compound & symmetry & experiment & method & result \\
\hline
double perovskite Ba2NiMoO6 & Fm-3m & ordered moment = 2.04 μB (for Ni, neutron powder diffraction) & r²SCAN+U & maximum on-site magnetic moment 1.72 μ_B; magnetic polarization J 0.00 T; E(lowest non-FM order) − E(FM) -14 meV per magnetic atom \\
Fe5RhAl6 & P2/m & - & r2SCAN & maximum on-site magnetic moment 2.26 μ_B; magnetic polarization J 0.51 T; abs(P(E$_F$)) 32 % \\